First-principles data

PBE0 gives SrBaTi2O6 [P4/mmm, no. 123] (ε_biax = -1% in the (001) plane) a theoretical smallest direct gap of 4.268 eV. As measured, SrBaTi2O6 (alloy, Pm-3m) has a smallest direct gap of 3.96 eV (film, optical transmittance). HSE06 gives a sheet of Ge2AsP (+4.5% biaxial strain in its plane) a theoretical smallest direct gap of 1.707 eV. r²SCAN predicts that Sc2CF2 [P-3m1, no. 164] has a theoretical smallest direct gap of 1.707 eV. GLLB-SC gives a 2D sheet of WMoSe4 (+0.75% uniaxial strain along the shortest lattice vector) (remark: doubtful: the k-points may have missed a band edge, or a crossing of bands) a theoretical smallest direct gap of 2.133 eV.